Calculated properties

BaS6 in C2/c / HSE12s / calculated band gap: 1.8 eV
Lu₂C in P3̄m1, trigonal, on the lattice of Sc2C / PBEsol+SOC / density of states within about 0.2 eV of the Fermi energy: 0.765 states/eV per atom / average electron speed at the Fermi level: 2.209 10⁵ m/s
CsK2Cu3C6 in C2/m / optB88-vdW (remark: doubtful: it includes the strain energy of another functional's geometry) / formation energy from the elements: 0.2 eV per atom
Pb₃MgS₄ in Cmmm, orthorhombic / hybrid DFT (HSE06) / atomic volume: 24 Å³ per atom
Ni₅In₂ in Cccm, orthorhombic, +1.5% biaxial strain in the (001) plane / DFT (r2SCAN) / first-shell In bond distance (max.): 2.768 angstrom / lattice strain perpendicular to the (001) planes: -1.359 %
BaMn₂NP in Cmcm, orthorhombic / DFT (PBEsol) (remark: not the ground state) / net spin moment: 0.5 μ_B/atom
N in R-3c, at 2 GPa / r2SCAN+D3(BJ) (remark: doubtful: the pseudopotential, basis or grid may have caused an error) / atomic volume: 16 Å³ per atom
Be2Zn2STe3 in R3m / DFT (LDA) / atomic volume: 22 Å³ per atom
B2PAs in I-42d, -0.8% uniaxial strain along [001] / DFT (PBEsol) / calculated smallest valence-to-conduction band gap at the same k-point: 1.114 eV
Sc₆SeTe₈ in P3m1, trigonal / CAM-B3LYP / calculated smallest valence-to-conduction band gap at the same k-point: 4.386 eV
Pb₂ZrSnO₆ in P4/mmm, tetragonal / GW (G0W0 from HSE06) / onset energy of strong light absorption (abs. coeff. 10/μm): 4.527 eV / reflectance (589 nm): 16.77 % / RI at 589 nm: 2.387 / imaginary refractive index (589 nm): 0.000 / RI at 193 nm: 2.473 / imaginary refractive index (193 nm): 1.297
WMo₃VC₅ in Amm2, orthorhombic / DFT (r2SCAN) / atomic volume: 10 Å³ per atom
V2Mn in P-3m1 / PET-OMat-S (machine-learned potential) / lowest zone-center optical phonon frequency (negative if imaginary): 232.3 cm-1
Pb₂TiSiO₆ in P4/mmm, tetragonal / DFT (PBEsol) / formation energy from the elements: -2.2 eV per atom
ordered Cd₀.₆Zn₀.₄Se₀.₆Te₀.₄ in Cm, monoclinic, -1.5% uniaxial strain along [100] / hybrid DFT (HSE06) / calculated smallest valence-to-conduction band gap at the same k-point: 1.377 eV
BaAu₃Cu₂ in P6/mmm, hexagonal / DFT (PBEsol) / lowest zone-center optical phonon frequency (negative if imaginary): 64.94 cm-1
FeCo₃Al₂ in P4/mmm, tetragonal / WC / calculated band gap: 0.0 eV
cristobalite-type germanium dioxide in P4₁2₁2, tetragonal, +1% uniaxial strain along [100] / DFT (r2SCAN) / atomic volume: 15 Å³ per atom [observed: unstrained GeO2 (P42/mnm): volume 9.20 Å³/atom (diffraction)]
TaRh2Al5 in I4/mmm, at 6 GPa / PET-OMAD-S (machine-learned potential) / shear modulus (VRH average): 88.75 GPa / VRH-averaged elastic modulus E: 227.2 GPa / elastic stiffness constant C11: 248.4 GPa / elastic stiffness constant C12: 119.7 GPa / elastic stiffness constant C13: 139.8 GPa / elastic stiffness constant C33: 258.0 GPa
MnGa₂SbO₈ in Cmmm, orthorhombic / v2-sregTM / density of states within about 0.4 eV of the Fermi energy: 0.267 states/eV per atom / degree of spin polarisation around EF: 67.81 % / largest atomic spin magnetic moment: 2.374 μB
ScGa₂YN₄ in Pmm2, orthorhombic / PET-OMat-S (machine-learned potential) / lowest zone-center optical phonon frequency (negative if imaginary): 114.2 cm-1
Lu₃SiN in Cmcm, orthorhombic / MACE-MPA-0 (machine-learned potential) / formation energy from the elements: -1.1 eV per atom
HgMnTe2 in P3m1 / DFT (PBEsol) (remark: not the ground state) / atomic volume: 32 Å³ per atom
Ti₇Fe₄Co₂ in C2/m, monoclinic / DFT (PBEsol) / net spin moment: 0.3 μ_B/atom